Calculated properties

Formula, Space group, Case, Functional, Result, experiment
In3Ga2PSb4, "R3m, No. 160", -, PBE, calculated band-gap energy 0.00 eV, -
Y3Sc2In3N8, "Pm, No. 6", -, HSEsol, calculated minimum direct energy gap 2.308 eV, -
Li7Ge2, "Cmmm, No. 65", with the lattice vectors of Li7Sn2, PBE, density of states N(E) averaged over approximately EF ± 0.4 eV 0.183 states/eV per atom; polycrystalline shear modulus in the Voigt-Reuss-Hill approximation 15.05 GPa; E_Hill 34.07 GPa; Poisson's ratio from the Hill-averaged bulk and shear moduli 0.132; longitudinal wave velocity of the polycrystalline aggregate 4.197 km s⁻¹; S-wave velocity of the polycrystalline material 2.732 km s⁻¹, -
InBN2, "P-6m2, No. 187", -, optB88-vdW, E_f 1.08 eV/atom, -
HfSiC2, "R3m, No. 160", +1.5% isotropic strain within the (0001) plane, revPBE, calculated band-gap energy 1.34 eV, -
zinc-blende boron monophosphide, "F-43m, No. 216", -, PBE0, calculated band-gap energy 2.82 eV, band gap = 2.1 eV
CdCoTe2, "P-4m2, No. 115", -, PBE, E_f -0.10 eV/atom, -
GaAl3O6, R3, "+1.5% biaxial strain in the (0001) plane, other dimensions held", HSE06@PBE, calculated band-gap energy 6.62 eV, "GaAl3O6 (alloy, R-3c): band gap = 7.88 eV (film, XPS energy-loss onset)"